Simulation summary

r2SCAN gives a CoScGe(101) slab (Pnma) (remark: on (101), nearest to Co) an E_ads(dissociated CH4, adjacent fragments, r2SCAN) of -0.45 eV.
r2SCAN+rVV10 gives CdSe2O5 (C2/c) an atomic volume of 14.7 Å³ per atom. In experiments on it, the volume is 14.89 Å³/atom (298 K, diffraction).
HSE06 gives TiLaKO4 (P4/nmm) a calculated smallest direct band-gap energy Eg,dir of 4.25 eV and a calculated SOC-corrected band gap of 4.12 eV. Experiment gives TiLaKO4 (P4/nmm) a band gap of 4.09 eV (powder).
r2SCAN gives an Al3GaO6(100) slab (P-1) an E_vac − E_VBM (semilocal DFT) of 8.36 eV and an EA (semi-local DFT) of 3.70 eV.
HSE06 predicts that HgMg2Te3 (Cc) has a calculated band gap Eg of 2.07 eV.
r2SCAN predicts that a CdAg(211) slab (Pm-3m) (remark: perhaps lowered by a distortion) has a surface energy γ of 0.84 J/m².
r2SCAN gives InTe-I a density ρ of 6.04 g cm⁻³, an energy above the lowest-energy combination of other phases of 93 meV atom⁻¹ and an atomisation energy per atom of 2.72 eV/atom. Experiment gives it a density of 6.29 g/cm³ (298 K).
r2SCAN predicts that Na3Pd (Fm-3m) has an E_form of 0.02 eV/atom.
HSE06 predicts that NbNiLiO4 (P4322) has a calculated smallest direct band-gap energy Eg,dir of 4.76 eV, a density ρ of 4.80 g cm⁻³ and an energy above the lowest-energy combination of other phases of 23 meV atom⁻¹.
r2SCAN+U predicts that Fe7InP8O32 (P1) has an atomic volume of 15.8 Å³ per atom.
r2SCAN+rVV10 gives Al2Ni3Ca (P6/mmm) an atomic volume of 14.8 Å³ per atom.
r2SCAN predicts that AlTa4Ge (I422) has a ΔE for the lowest-energy site swap of two unlike atoms of 0.16 eV.
r2SCAN+rVV10 predicts that a Sn4Ag3Se8(001) slab (C2/m) has a surface energy γ of 0.47 J/m².
r2SCAN+rVV10 predicts that RbAu2Sb2 (C2/m) has a modulus of elasticity in shear of 24 GPa and a Young modulus of 62 GPa.
r2SCAN+rVV10 predicts that GdThSb2 (R-3m) has a maximum local magnetic moment of 7.09 μB, a saturation magnetic polarisation Js of 0.00 T, a spin polarization ratio at the Fermi energy (absolute value) of 0.00 % and an energy of the lowest non-ferromagnetic order relative to the ferromagnetic state of -5 meV per magnetic atom.
r2SCAN+rVV10 gives K5Br4Cl (I4/m) a magnetic moment per atom of 0.00 μ_B/atom.